Calculated properties

orthorhombic ordered Cs₀.₅Rb₁.₅PCl₅ (Pmm2) by HSE06 -> calculated band gap 3.97 eV
L21 VCo₂Sn by PBEsol -> cell volume per atom 13.1 Å³/atom [measured: volume 13.46 Å³/atom (diffraction)]
triclinic Ag₂CuPO₄ (P1), uniaxial [001] strain of -1.6% by LAK -> electron band mass 0.86 m_e
tetragonal MgPd₅Sn (P4/mmm) by PBEsol+SOC -> N(E) within ~0.2 eV of EF 0.611 states/eV per atom
Sn2Pb3Se3Te2 (R-3m) by r2SCAN -> cell volume per atom 30.6 Å³/atom
tetragonal HfAgZn₆ (P4/mmm) by r2SCAN-L -> N(E) within ~0.2 eV of EF 0.308 states/eV per atom
orthorhombic Sn₂MgO₃ (Pmn2₁), under biaxial strain of +2% in the (001) plane by LAK -> calculated minimum direct band gap 1.928 eV
cubic AgTlVF₆ (F4̄3m), (111) in-plane biaxial strain of -4.5%, no out-of-plane cell relaxation by r2SCAN -> spin polarization near the Fermi level 100 %, largest on-site spin moment 1.026 Bohr magnetons, mean biaxial stress (tension positive) -5.911 GPa
trigonal TiRuCo₂Si₅ (P3m1) by MS2 (remark: doubtful: it includes the strain energy of another functional's geometry) -> E_f -0.30 eV per atom
MnCo2In3 (P4/mmm) by MACE-MPA-0 (machine-learned potential) -> E_f 0.15 eV per atom
tetragonal SbGaO₂Se (P4mm) by MACE-MPA-0 (machine-learned potential) -> E_f -1.24 eV per atom
cubic palladium (Pd) (Fm3̄m) by MEAM (force field) -> cell volume per atom 14.7 Å³/atom [measured: volume 14.75 Å³/atom (diffraction)]
orthorhombic VWO₄ (Pmc2₁) by PBEsol+U -> calculated band gap 0.00 eV
tetragonal Fe₂Co₃Cu₃ (P4̄m2) by PBEsol -> a-axis length 3.556 Å, cell length c 6.930 Å, density 9.078 g cm⁻³, mean nearest-neighbour (NN) spacing 2.468 Å, minimum first-shell distance around Fe 2.452 Å, largest Fe–ligand distance in the first coordination shell 2.515 Å
ZrTi3Co2Ni2Ge4 (Pm), at 4.5 GPa by LDA -> N(E) within ~0.4 eV of EF 0.740 states/eV per atom
tetragonal ZrTa₂Fe₃ (P4/mmm) by AM05 -> E_f -0.21 eV per atom
half-Heusler TiNiPb (F-43m) by RPA@r2SCAN -> E_f -0.29 eV per atom
orthorhombic zirconium disulfide (ZrS₂) (Pmmn) by HISS -> calculated band gap 1.30 eV [measured: ZrS2 (P-3m1): band gap 1.82 eV]
tetragonal Ce₂Ir₃PdSi₄ (P4̄m2) by LDA+U+SOC -> magnetization M 0.01 μ_B/atom
tetragonal ordered Sr₀.₅Ca₀.₅Te₂ (P4/nbm) by HSE06 -> cell volume per atom 33.1 Å³/atom
rhombohedral ordered Sc₀.₂In₀.₄Al₀.₄N (R3m), R3m-ordered, unlike-pair fraction 10% by PBEsol -> E_f -0.85 eV per atom
orthorhombic BiGa₂AlN₄ (Fmm2) by HSE06 -> density 6.880 g cm⁻³, mean nearest-neighbour (NN) spacing 1.974 Å
cubic VPt (Pm3̄m) by WC (remark: doubtful) -> refractive index at 589 nm 1.531
Ba2Zn2PSbO (Cm) by PBEsol -> cell volume per atom 23.0 Å³/atom